Computed values

In2Al3PAs4 [Imm2], +3% biaxial strain in the (001) plane
functional: DFT (PBEsol)
longest distance from Al to its first shell of neighbours: 2.503 Å
strain normal to the (001) plane: -3.382 %

Ag3BiSe4 [P-43m, no. 215]
functional: DFT-LDA
energy of formation: -0.01 eV per atom

Hf4AlC3 [P63/mmc, no. 194], using the Hf4InC3 cell parameters
functional: r2SCAN meta-GGA
mean distance to the nearest neighbour: 2.369 Å
mean distance from the Al site to its 12 nearest neighbours: 3.192 Å

NbV2Ge2Si4 [Fmm2, no. 42]
functional: PET-OMAD-S (machine-learned potential)
volume: 13.8 Å³ per atom

FeTaNbO6 [Cm, no. 8], ↑↑↓ spin order
functional: DFT (PBEsol)
mean distance to the nearest neighbour: 1.875 Å

CaAlF5 (calcium pentafluoroaluminate) [Immm, no. 71]
functional: mBJ
calculated band gap: 10.21 eV

VRu2MoN4 [P3m1, no. 156]
functional: MACE-MPA-0 (machine-learned potential)
energy of formation: -0.08 eV per atom

CoPt2PdSi4 [Pm, no. 6]
functional: SevenNet-l3i5 (machine-learned potential)
shear modulus (Hill average): 37.10 GPa
Young's modulus (Hill average): 103.3 GPa
Poisson's ratio (Hill average): 0.392
longitudinal speed of sound in a polycrystal: 4.658 km/s
transverse speed of sound in a polycrystal: 1.962 km/s
elastic Debye temperature: 271.6 K

CaIn2O4 (calcium indate) [Fd-3m, no. 227]
functional: r2SCAN meta-GGA
energy of formation: -2.27 eV per atom

CsNa2As [R-3m]
functional: DFT (PBEsol)
elastic constant C44: 5.47 GPa
Poisson's ratio (Hill average): 0.203
longitudinal speed of sound in a polycrystal: 2.842 km/s
transverse speed of sound in a polycrystal: 1.734 km/s
elastic Debye temperature: 177.1 K

CoNi4Al5 [P3m1], at 2 GPa
functional: r²SCAN+rVV10
density of states within about 0.2 eV of the Fermi level: 0.568 states/eV per atom
spin polarisation near the Fermi level: -26.38 %
largest spin moment on one atom: 1.542 μB

Cd3AlGa2Bi3Te3 [Cm], Cm order with 56% unlike pairs
functional: r²SCAN+D4
energy of formation: -0.25 eV per atom

Ca4Zr3O10 [I4/mmm, no. 139]
functional: DFT (PBEsol)
mean electron mass: 0.52 electron masses

Ba2ZnO3 [Immm, no. 71], +1% uniaxial strain parallel to [100]
functional: HSE06 hybrid DFT
volume: 17.6 Å³ per atom
experiment: unstrained Ba2ZnO3 (C2/c): volume = 17.36 Å³/atom (diffraction)

Fe2Co3MnNi2 [Cmmm, no. 65]
functional: PBEsol+DMFT
remark: not the ground state
largest lasting moment of a d shell in the paramagnet: 2.108 μB
largest instantaneous moment of a d shell: 2.794 μB

ordered ScSi1.5Ge0.5 [Pm, no. 6]
functional: r2SCAN meta-GGA
calculated band gap: 0.00 eV

UNiBi2 [P4/nmm, no. 129]
functional: DFT (PBEsol)
remark: not the ground state
lowest optical phonon at the zone centre (negative if imaginary): -29.69 cm⁻¹

Fe5Co3 [I4/mmm, no. 139]
functional: MACE-MPA-0 (machine-learned potential)
energy of formation: -0.05 eV per atom

Lu (lutetium) [P63/mmc, no. 194], +0.75% uniaxial strain parallel to [11-20]
functional: r2SCAN meta-GGA
lattice constant c: 5.445 Å
density: 9.980 g/cm³
mean distance to the nearest neighbour: 3.395 Å
shortest distance from Lu to its first shell of neighbours: 3.395 Å
longest distance from Lu to its first shell of neighbours: 3.531 Å
mean transverse strain: -0.170 %
experiment: unstrained Lu (hexagonal, P63/mmc): density = 9842 kg/m³; unstrained Lu (α, hcp, P63/mmc): a = 3.503, c = 5.551 Å

ScCo5 [P6/mmm]
functional: MACE-MPA-0 (machine-learned potential)
energy of formation: -0.11 eV per atom

Li3CuF6 [R3, no. 146], using the Li3AgF6 cell parameters
functional: DFT (PBEsol)
largest spin moment on one atom: 1.060 μB

pyrochlore lanthanum zirconate
functional: HSE06 hybrid DFT
mean electron mass: 0.86 electron masses

Al7PSb6 [I-4m2, no. 119]
functional: HSE06 hybrid DFT
calculated band gap: 1.44 eV

HfZr4MoSi4 [P4/m, no. 83]
functional: DFT-LDA
density of states within about 0.2 eV of the Fermi level: 0.496 states/eV per atom